cubic cadmium(II) selenide (F-43m), I replacing Se ($\mathrm{I_{Se}}$), 1 out of 16; DFT (PBEsol); cell length a 6.146 angstrom; mean dopant-site bond length (CN = 4) 2.999 angstrom; per-atom volume change ΔV/V$_{0}$ 2.831 %
vanadium aluminium carbide MAX phase (P6$_{3}$/mmc); DFT (PBEsol); cell length a 2.880 angstrom; c-axis lattice parameter 13.03 angstrom; density 4.999 g cm⁻³; average nearest-neighbor distance 2.178 angstrom; minimum interatomic distance 1.999 angstrom [measured: a = 2.914, c = 13.141 Å (polycrystal, powder X-ray diffraction), density 4.81 g/cm³ (polycrystal)]
Hf$_{5}$N$_{5}$O$_{2}$ (C2/m), vanadium replacing Hf (next to 4 N and 2 O), 1 out of 15; DFT (PBE); cell length a 10.38 angstrom; b 3.071 angstrom; c-axis lattice parameter 9.123 angstrom; mean dopant-site bond length (CN = 6) 2.139 angstrom; per-atom volume change ΔV/V$_{0}$ -1.182 %
orthorhombic SrCaC₂O₆ (Pmc2₁); DFT (r2SCAN); cell length a 5.263 angstrom; b 6.407 angstrom; c-axis lattice parameter 7.342 angstrom; density 3.323 g cm⁻³; average nearest-neighbor distance 1.524 angstrom; average distance between Ca and its 7 nearest neighbours 2.419 angstrom [measured: a = 5.214, b = 6.43, c = 7.301 Å (diffraction, on the paper's own axes)]
tantalum tungsten telluride (TaWTe$_{4}$) (P-6m2), Br replacing Te ($\mathrm{Br_{Te}}$) (next to 3 W), -3% equibiaxial strain parallel to (0001), Br doping level 25%; rev-vdW-DF2; cell length a 3.496 angstrom; c-axis lattice parameter 13.93 angstrom; mean dopant-site bond length (CN = 3) 2.719 angstrom; per-atom volume change ΔV/V$_{0}$ -1.952 %
NbPSe (Immm); DFT (PBEsol); cell length a 3.428 angstrom; b 4.805 angstrom; c-axis lattice parameter 12.38 angstrom; density 6.606 g cm⁻³; average nearest-neighbor distance 2.507 angstrom; minimum interatomic distance 2.270 angstrom [measured: a = 3.462, b = 4.821, c = 12.33 Å (diffraction, on the paper's own axes)]
Ge$_{2}$SSe, 2D form; DFT (PBEsol); cell length a 3.844 angstrom; b 4.067 angstrom; distance between the outermost atomic planes 2.477 angstrom
half-Heusler yttrium platinum antimonide, Ag replacing Pt ($\mathrm{Ag_{Pt}}$), 1 out of 16; DFT (PBEsol); cell length a 6.542 angstrom; mean dopant-site bond length (CN = 8) 2.873 angstrom; per-atom volume change ΔV/V$_{0}$ 0.584 %
SnGe$_{2}$SiO$_{8}$ (P2); DFT (PBEsol); cell length a 4.372 angstrom; b 5.377 angstrom; c-axis lattice parameter 4.851 angstrom; density 6.118 g cm⁻³; average nearest-neighbor distance 1.846 angstrom; conventional-cell β 90.75 deg
tantalum diantimonide (C2/m); DFT (PBEsol); cell length a 10.24 angstrom; b 3.634 angstrom; c-axis lattice parameter 8.284 angstrom; density 10.61 g cm⁻³; average nearest-neighbor distance 2.840 angstrom; conventional-cell β 120.4 deg [measured: a = 10.222, b = 3.645, c = 8.291 Å (polycrystal, 295 K, X-ray diffraction, on the paper's own axes)]
nickel palladium antimonide (Ni$_{2}$PdSb$_{4}$) (C2/m); DFT (PBEsol); cell length a 12.53 angstrom; b 4.072 angstrom; c-axis lattice parameter 5.502 angstrom; density 8.731 g cm⁻³; average nearest-neighbor distance 2.625 angstrom; conventional-cell β 105.5 deg
CuPt-ordered InGaSb$_{2}$, Pb replacing In ($\mathrm{Pb_{In}}$), 1 out of 7; DFT (r2SCAN); cell length a 4.516 angstrom; c-axis lattice parameter 22.18 angstrom; mean dopant-site bond length (CN = 4) 2.914 angstrom; per-atom volume change ΔV/V$_{0}$ 1.688 %
wurtzite InSb (P63mc), Te substituting for Sb, 12.5% Te; DFT (PBE); cell length a 4.732 angstrom; c-axis lattice parameter 7.693 angstrom; mean dopant-site bond length (CN = 4) 2.986 angstrom; per-atom volume change ΔV/V$_{0}$ 1.966 %
Al$_{3}$NPSb (Cm); DFT (r2SCAN); cell length a 12.57 angstrom; b 3.702 angstrom; c-axis lattice parameter 5.266 angstrom
half-Heusler TiPtSn; DFT (PBEsol); cell length a 6.154 angstrom; density 10.31 g cm⁻³; average nearest-neighbor distance 2.665 angstrom; average distance between Sn and its 4 nearest neighbours 2.665 angstrom [measured: a = 6.16 Å (diffraction)]
indium gallium arsenide (In$_{2}$GaAs$_{3}$) (I-4m2), Se replacing As ($\mathrm{Se_{As}}$) (next to 2 Ga and 2 In), 1 out of 15; DFT (PBEsol); cell length a 4.218 angstrom; c-axis lattice parameter 17.97 angstrom; mean dopant-site bond length (CN = 4) 2.666 angstrom; per-atom volume change ΔV/V$_{0}$ 1.164 %